GGA-PBE run on CdPbSTe (R3m, #160) finished: mean electron effective mass = 0.17 electron masses
SevenNet-l3i5 (machine-learned potential) run on In5Ga3Te8 (C2) finished: formation energy = -0.27 eV per atom
SevenNet-l3i5 (machine-learned potential) run on In₄N₃Sb (P4̄3m, #215) finished: formation energy = 0.27 eV per atom
r²SCAN run on Sr2AlMnO5F (Pmmm) (remark: not the ground state; doubtful: it includes the strain energy of another functional's geometry) finished: formation energy = -3.05 eV per atom
Stillinger-Weber (force field) run on ordered Hg₀.₅Zn₀.₅S (R3m, #160) finished: elastic constant C44 = 23.25 GPa, Poisson's ratio (Hill average) = 0.353, longitudinal speed of sound in a polycrystal = 4.501 km/s, transverse speed of sound in a polycrystal = 2.144 km/s, elastic Debye temperature = 255.1 K
HSE06@PBE run on BN (P-6m2), +3% uniaxial strain along [11-20] finished: theoretical smallest direct gap = 5.669 eV [measured: BN (hexagonal (layered), P63/mmc): smallest direct gap = 6.42 eV (film, 300 K, photocurrent excitation spectroscopy)]
r²SCAN run on Mo₂NbTe₈Ti (Pmm2, #25) (remark: doubtful: it includes the strain energy of another functional's geometry) finished: formation energy = -0.42 eV per atom
PET-MAD-S 1.6 (machine-learned potential) run on Al₂NiRu (Fm3̄m, #225) finished: shear modulus (Hill average) = 110.5 GPa, Young's modulus (Hill average) = 276.6 GPa, elastic constant C11 = 297.2 GPa, elastic constant C12 = 129.4 GPa, elastic constant C44 = 132.9 GPa, Poisson's ratio (Hill average) = 0.251
MACE-MPA-0+D3(BJ) (machine-learned potential) run on BaSrTi2O6 (Imm2) finished: volume = 12.6 Å³ per atom
GGA-PBEsol run on FeB-type titanium monosilicide, -1.6% strain applied along the [010] axis finished: volume = 14.5 Å³ per atom
MACE-MPA-0 (machine-learned potential) run on AuNa₅Sb₂ (R3̄m, #166) finished: formation energy = -0.45 eV per atom
GGA-PBE run on germanium(II) sulfide (GeS), sheet, -1.5% uniaxial strain along the shortest lattice vector finished: electron affinity = 3.38 eV
GW (G0W0 from PBE) run on yttrium orthoniobate (YNbO₄) (P2₁, #4), -3% isotropic strain within the (001) plane finished: theoretical band gap = 4.09 eV [measured: unstrained YNbO4 (C2/c): optical gap = 4.3 eV (luminescence excitation spectrum)]
GGA-PBEsol run on In₃N₆Sc₂Y (C2/m, #12), +0.8% strain applied along the [010] axis finished: volume = 12.5 Å³ per atom
GLLB-SC run on ordered Rb₀.₅Li₀.₅TaO₃ (R32, #155), at a pressure of 10 GPa finished: mean electron effective mass = 0.61 electron masses
SevenNet-0 (machine-learned potential) run on nickeline (nickel monoarsenide) (P6₃/mmc, #194), biaxially strained by -2.4% in the (0001) plane, cell otherwise fixed finished: energy relative to the unstrained cell = 16.98 meV/atom, mean in-plane stress, positive in tension = -8.420 GPa
PBE+U run on SrLuMn4O7 (Cc) finished: volume = 13.7 Å³ per atom
GGA-PBEsol run on C₅Hf₂Ta₃ (R3̄m, #166), biaxially strained by +2% in the (0001) plane, cell otherwise fixed finished: density of states within about 0.2 eV of the Fermi level = 0.284 states/eV per atom, energy relative to the unstrained cell = 20.04 meV/atom, mean in-plane stress, positive in tension = 13.48 GPa
GGA-PBE run on Co₂Ga₆Zr₃ (Pmmn, #59) finished: formation energy = -0.49 eV per atom
r²SCAN run on HfTiN (Cmmm), -1.5% uniaxial strain along [100] finished: lattice constant a = 6.916 Å, lattice constant b = 7.523 Å, lattice constant c = 3.150 Å, density = 9.742 g/cm³, mean distance to the nearest neighbour = 2.119 Å, shortest distance from N to its first shell of neighbours = 2.082 Å
GGA-PBEsol run on ordered AlAs₀.₂₅Sb₀.₇₅ (R3m, #160) finished: volume = 27.7 Å³ per atom
RPBE run on IrNiSi2 (P4mm) finished: formation energy = -0.45 eV per atom
PET-OMat-S (machine-learned potential) run on Ti6GaSb (P-6m2) finished: lowest optical phonon at the zone centre (negative if imaginary) = 61.32 cm⁻¹
MACE-MPA-0 (machine-learned potential) run on TiMnFe4 (P-6m2) (remark: without LO-TO splitting) finished: highest zone-center phonon frequency = 281 cm⁻¹